Simulation summary

[DFT-HSE06] GeSb2Te4, sheet, constrained to the SnSb2Te4 lattice (remark: doubtful: the step to a band edge, which was taken from another method's bands, may not hold here): theoretical band gap E_g = 0.96 eV
[HSE03] hexagonal ScAl3C3 in P6_3/mmc, ε_[0001] = +0.5%, uniaxial (remark: doubtful: the step to a band edge, which was taken from another method's bands, may not hold here): theoretical band gap E_g = 0.59 eV
[DFT-r2SCAN] Sr2ZrTiO6 in P4mm: theoretical band gap E_g = 2.44 eV
[SCAN] CuPt-ordered Ga2PAs in R3m, -1% biaxial strain in the (0001) plane: theoretical band gap E_g = 1.41 eV [lab value: unstrained GaP0.5As0.5 (alloy, F-43m): band gap = 2.05 eV]
[DFT-HSE06] monoclinic CaScBiTe2Se2 in P2/m: theoretical band gap E_g = 1.25 eV
[DFT-PBE] B8 BeSe: theoretical band gap E_g = 0.43 eV [lab value: BeSe (F-43m): band gap = 4.0 eV]
[vdW-DF] RbAgGeF6 in P3m1 (remark: doubtful: it relaxed to a cell whose proportions differ from the given one's by over 8%): theoretical band gap E_g = 3.06 eV
[HSE06@PBE] defect chalcopyrite HgGa2S4, ε_[001] = +1%, uniaxial: theoretical band gap E_g = 2.68 eV [lab value: unstrained HgGa2S4 (I-4): band gap = 2.84 eV (single crystal, photoelectric measurements)]
[PW91] hexagonal AuGaO2 in P6_3/mmc: theoretical band gap E_g = 0.00 eV
[PBE+D3(BJ)] monoclinic BiVS4 in P2/m, ε_[010] = +1.5%, uniaxial: theoretical band gap E_g = 0.00 eV
[HSE06@PBE] MgZn3O4 in Cm, +5.4% shear strain between [010] and [100]: theoretical band gap E_g = 3.04 eV [lab value: MgZn3O4 (alloy, P63mc): band gap = 3.83 eV (film, optical absorption)]
[PBE+D3(BJ)] 2H ε-GaSe: theoretical band gap E_g = 0.78 eV [lab value: band gap = 2.0 eV (300 K)]